Calculated properties

## InGaS3 (space group Cmc2_1), -0.5% uniaxial strain along [001]
rev-vdW-DF2 results
harmonic mean of the directional hole effective masses: 0.768 mₑ
E_strain: 0.225 meV atom⁻¹
applied uniaxial stress (σ > 0 for tension): -0.528 GPa

## Na2TlSbO4 (space group I-42m)
SevenNet-l3i5 (machine-learned potential) results
volume per atom: 17.9 Å^3/atom

## ordered Mg0.75Zn0.25Ge2O5 (space group Pm)
DFT-PBEsol results
formation enthalpy: -1.93 eV/atom

## C3H8ClNO4 (space group P2_1/c), at 4 GPa
r2SCAN+D3(BJ) results
volume per atom: 7.7 Å^3/atom
measured: C3H8ClNO4 (P21/c) at ambient pressure: volume = 9.71 Å³/atom (293 K, diffraction)

## AlB2-type NbB2 (space group P6/mmm), +1.2% biaxial strain in the (10-10) plane
DFT-PBEsol results
volume per atom: 9.3 Å^3/atom

## In2AlAs2Sb (space group P-3m1), -1% biaxial strain in the (0001) plane
DFT (LDA) results
density of states N(E) averaged over approximately EF ± 0.2 eV: 0.464 states/eV per atom

## Lu2Te3 (space group R-3m)
MGGAC results
electron effective mass: 0.41 mₑ

## Mg5VO6 (space group C2/m)
PET-OMat-S (machine-learned potential) results
compression modulus: 143 GPa

## InB4N5 (space group I-4)
MS-PBEl results
volume per atom: 7.4 Å^3/atom

## Sc4In3N7 (space group I4/mmm), at 12 GPa
mBEEF results
electron effective mass: 0.35 mₑ

## In (space group Im-3m)
vdW-DF2 results
compression modulus: 17 GPa
measured: In (I4/mmm): bulk modulus = 39.3 GPa (298 K)

## Ca3RuFe2O9 (space group P4/mmm)
vdW-DF-cx results
theoretical E_gap: 0.00 eV

## CuMoFe2Pt4 (space group P4/mmm), +1.5% biaxial strain in the (001) plane, other dimensions held
DFT-HSE06 results
theoretical E_gap: 0.00 eV

## C2H12F6N6Ti (space group C2/m), at 8 GPa
r2SCAN+D3(BJ) results
volumetric mass density: 2.407 g/cc
⟨dNN⟩: 1.231 Å
min. F–1NN distance: 1.747 Å
first-shell F bond distance (max.): 2.084 Å
volumetric change: -23.75 %

## LaBiS (space group P4/nmm), -2.4% biaxial strain in the (001) plane, other dimensions held
vdW-DF-cx results
theoretical E_gap: 0.00 eV

## ScGeBiTe4, sheet, +3% biaxial strain in its plane
DFT-HSE06 results
remark: doubtful
E_vac − E_VBM: 6.31 eV